| compound | symmetry | case | functional | result | measured |
|---|---|---|---|---|---|
| orthorhombic Nb<sub>3</sub>TiC<sub>4</sub> | Cmmm, no. 65 | - | optB86b-vdW | cell volume per atom 11.0 Å³/atom | - |
| rhombohedral BaLaNO | R3m, no. 160 | - | TM | directional harmonic mean hole mass ⟨1/m<sub>h</sub>*⟩⁻¹ 1.229 m_0 | - |
| cubic VIrSi | F-43m, no. 216 | - | HSE06 hybrid DFT | cell volume per atom 15.4 Å³/atom | - |
| tetragonal Ga<sub>2</sub>Te<sub>3</sub> (gallium sesquitelluride) | I4<sub>1</sub>md, no. 109 | -1.5% biaxial strain parallel to (001) | DFT (PBEsol) | energy relative to the unstrained structure 2.951 meV per atom; ⟨σ<sub>∥</sub>⟩ (tension positive) -0.945 GPa | - |
| Pb2SeTe | Pmm2 | +1.6% uniaxial strain along [010] | MN15-L | calculated energy gap 0.62 eV | unstrained PbSe0.5Te0.5 (alloy, Fm-3m): band gap 0.3 eV (300 K, optical gap) |
| cubic Nb<sub>4</sub>Rh<sub>4</sub>Bi<sub>3</sub>Sb | P-43m, no. 215 | - | PET-OMat-S (machine-learned potential) | bulk modulus K 123 GPa | - |
| orthorhombic MgAl<sub>2</sub>O<sub>4</sub> (magnesium aluminium oxide) | Cmcm, no. 63 | - | r2SCAN0 | calculated energy gap 8.78 eV | - |
| tetragonal ordered Sr<sub>0.5</sub>Ca<sub>0.5</sub>O | P-4m2, no. 115 | - | r2SCAN+D4 | max. Γ phonon freq. (computed cell) 445.0 cm^-1; ΔE<sub>mix</sub> vs. F-43m CaO and F-43m SrO 13.78 meV per atom | - |
| B5N2As3 | R3m | at 3 GPa | PET-OMat-S (machine-learned potential) | min. optical phonon freq. at Γ (imag. as negative) 93.06 cm^-1 | - |
| trigonal Cd<sub>2</sub>HgSe<sub>3</sub> | P3m1, no. 156 | - | vdW-DF3-opt1 | cell volume per atom 28.5 Å³/atom | - |
| orthorhombic GaInNAs | Pmn2<sub>1</sub>, no. 31 | -1% biaxial strain parallel to (001) | PET-OMat-S (machine-learned potential) | cell volume per atom 19.2 Å³/atom | - |
| SrPdGe3 | I4mm | - | HSE06 hybrid DFT | cell volume per atom 20.6 Å³/atom | - |
| Ga2AlPAs2 | P3m1 | - | RPA@r2SCAN | E<sub>form</sub> -0.55 eV atom⁻¹ | - |
| orthorhombic Ca<sub>3</sub>SiO | Imma, no. 74 | -2% biaxial strain parallel to (001) | r2SCAN+D3(BJ) | energy relative to the unstrained structure 8.195 meV per atom; ⟨σ<sub>∥</sub>⟩ (tension positive) -3.304 GPa | - |
| tetragonal ordered GaSb<sub>0.375</sub>As<sub>0.625</sub> | I-4m2, no. 119 | - | PET-MAD-S 1.6+D3(BJ) (machine-learned potential) | mean phonon thermal conductivity κ<sub>ph</sub> at a temperature of 300 K 22.90 W/mK; phonon thermal conductivity perpendicular to the c-axis at 300 K 22.82 W/mK; κ<sub>L</sub>,c(300 K) 23.06 W/mK; average lattice thermal conductivity of the isotopically pure crystal at 300 K 23.30 W/mK | - |
| orthorhombic CSiGe<sub>2</sub> | Pmm2, no. 25 | - | HISS | cell volume per atom 15.5 Å³/atom | - |